First-principles data

1. HgTe (space group F-43m): r2SCANh incompressibility 42 GPa; vs observed: bulk modulus = 42.3 GPa
2. beta-Ag8SnSe6: HSE06 (remark: it relaxed far from the starting structure) cell parameter a 8.035 Å, unit cell dimension b 7.913 Å, length of lattice vector c 11.144 Å; vs observed: a = 11.07 Å (β', 298 K, on the paper's own axes)
3. triclinic KAg2SbS3 (space group P-1, #2): HSE06+D3 cell parameter a 6.664 Å, unit cell dimension b 9.188 Å, length of lattice vector c 10.702 Å, α 90.23 deg, lattice parameter β 93.16 deg, interaxial angle gamma 90.93 deg
4. CeNiC2 (space group Amm2): revPBE+D3 heat of formation -0.20 eV per atom
5. α-silver orthovanadate: BLYP cell volume per atom 16.8 Å³/atom; vs observed: volume = 14.55 Å³/atom (153 K, diffraction)
6. monoclinic Mg7Si4O14(OH)2 (space group C2, #5): r2SCAN incompressibility 146 GPa; vs observed: Mg1.75SiH0.5O4 (alloy, hydrous wadsleyite, Imma): bulk modulus = 153 GPa (single crystal, 298 K, K0' fixed at 4, X-ray diffraction)
7. H-phase Ti2AlC: r2SCAN crystal cohesive energy 5.93 eV per atom
8. C-type dysprosium oxide, r2SCAN-optimized structure: G₀W₀@HSE06 (remark: 4f levels left out) theoretical energy gap 6.49 eV; vs observed: band gap = 5.0 eV